We ran r²SCAN+rVV10 on KNaNb2Te4 (P-3m1) and found that its shear modulus is 33 GPa and its Young's modulus is 81 GPa.
We ran r2SCAN on the (10-14) face of NiV3O6 (nickel vanadium oxide) (R-3, No. 148) and found that its work function is 4.17 eV.
We ran r2SCAN on La12CuIr5O36 (lanthanum copper iridium oxide) (P-1, No. 2) (remark: the magnetic order is undecided) and found that its largest atomic moment is 1.06 μB, its magnetisation is 0.00 T, its size of the spin polarisation at Fermi level is 0.00 % and its lead of parallel spins over the best other order is -8 meV per magnetic atom.
When the (102) face of ZrCuGe2 (zirconium copper germanide) (P4/nmm, No. 129) is calculated with r2SCAN, the work function is 4.40 eV.
We ran r2SCAN on Ni3CuZn4 (P4/mmm) and found that its volume is 11.8 Å³/atom.
When NaSr4GdYAl(BO3)6 (P1, No. 1) is calculated with r2SCAN, the bulk modulus is 89 GPa.
When Sr3GeSe (Pnma) is calculated with r2SCAN, the volume is 35.5 Å³/atom.
We ran HSE06 on HgMo2Te4 (mercury molybdenum telluride) (P-3m1, No. 164) and found that its computed least direct gap is 1.39 eV and its computed band gap with spin-orbit coupling is 1.11 eV.
We ran r2SCAN on Y4MgI (yttrium magnesium iodide) (P-6m2, No. 187) and found that its shear modulus is 20 GPa and its Young's modulus is 51 GPa.
We ran r²SCAN+rVV10 on K2Nb(O2)F5 (Cmcm, No. 63) and found that its magnetic moment is 0.00 μB/atom.
When ZnBe3Te4 (zinc beryllium telluride) (P3m1, No. 156) is calculated with r²SCAN+rVV10, harmonic, the lowest optical phonon at Γ (negative if imaginary) by r2SCAN is 19 cm⁻¹, the highest phonon at Γ without the LO shift by r2SCAN is 499 cm⁻¹, the lowest phonon among the waves that double the cell (negative if imaginary) by r2SCAN is 9 cm⁻¹, the most imaginary phonon (negative, or 0 if there is none) by r2SCAN is 0 cm⁻¹, the top of the phonon spectrum by r2SCAN is 506 cm⁻¹ and the mean phonon frequency by r2SCAN is 239 cm⁻¹.
When FeSi-type osmium monosilicide is calculated with r2SCAN, the shear modulus is 88 GPa and the Young's modulus is 233 GPa.
We ran r2SCAN on the Nd-Ir-Ag compound Nd2IrAg (P2_1/m, No. 11) and found that its volume is 25.4 Å³/atom.
When Li3LuCl6 (C2) is calculated with r2SCAN, the density is 3.12 g/cm³, the energy above competing phases is 4 meV/atom and the cohesive energy is 3.95 eV/atom.
We ran r2SCAN on Zn3Ge7P6 (P-4m2, No. 115) and found that its elongation of the equilibrium shape is 1, its flatness of the equilibrium shape is 1.07, its share of the equilibrium shape on its main form of face is 47 %, its mean surface energy of the equilibrium shape is 0.92 J/m², its formation energy of a 5 nm particle is -0.031 eV per atom and its sphericity of the equilibrium shape is 0.95.
We ran r2SCAN on Ba2SnB6S12 (R-3, No. 148) and found that its bulk modulus is 27 GPa.
We ran r2SCAN on RbPtSb (rubidium platinum antimonide) (P2_13, No. 198) and found that its formation energy is -0.58 eV/atom.
We ran r2SCAN on copper vanadium selenide (P-43m, No. 215) (elements: metals) and found that its energy of the cheapest swap of two unlike atoms is 2.53 eV.
When Cu3Co2IrO6 (copper cobalt iridium oxide) (C2/m, No. 12) is calculated with r2SCAN, the volume is 10.6 Å³/atom.
We ran r2SCAN on the (0001) face of ScAl2Ge2 (scandium aluminum germanide) (P-3m1, No. 164) and found that its work function is 4.08 eV.
We ran r²SCAN+rVV10 on NaCa4AlSn3Te4O24 (P312, No. 149) and found that its magnetic moment is 0.00 μB/atom.
When Magnéli phase Ti9O17 is calculated with r²SCAN+U, the volume is 10.6 Å³/atom. Experimentally, it has a volume of 10.45 Å³/atom (diffraction).
When a H_i center in Lu2NiGe6 (lutetium nickel germanide) (C2/m, No. 12) is calculated with r2SCAN (remark: in a cell of 18 atoms), the binding energy of one added H atom is -0.53 eV and the volume that one added H atom takes up is 1.3 Å³.
We ran HSE06 on K2SnMo2O8 (potassium tin molybdenum oxide) (R3m, No. 160) and found that its formation energy is -1.91 eV/atom.
When ilmenite NaSbO3 (R-3) is calculated with r2SCAN, the volume is 13.0 Å³/atom. Experimentally, NaSbO3 (R-3) has a volume of 12.92 Å³/atom (diffraction).
We ran r2SCAN on the Mn-Pt-Ga compound Mn2Pt5Ga (Pbam, No. 55) and found that its energy of the cheapest swap of two unlike atoms is 0.57 eV.
We ran RPBE on the (0001) face of Ti-Rh compound TiRh11 (P-3m1, No. 164) and found that its adsorption energy of N by RPBE is -0.12 eV, its adsorption energy of O by RPBE is 0.60 eV and its adsorption energy of N less that of O by RPBE is -0.71 eV.
When the (211) face of Zr-Tc compound ZrTc (Pm-3m, No. 221) is calculated with r2SCAN, the surface energy is 2.54 J/m2.
When the (40-1) face of V3O (vanadium oxide) (C2/m, No. 12) is calculated with r2SCAN, the surface energy is 2.05 J/m2.
When the (100) surface of Hf12Re5Os4Ag5 (P4/m) is calculated with BEEF-vdW, on RPBE's structures, the adsorption energy of CO by BEEF-vdW is -2.79 eV.
We ran r2SCAN on CaAl2ThO6 (P21/m) and found that its electron self-trapping energy is 0.70 eV and its depth of the self-trapped electron's level is 1.68 eV.
We ran r2SCAN on Hf8O15F2 (C2/c, No. 15) and found that its magnetic moment is 0.00 μB/atom.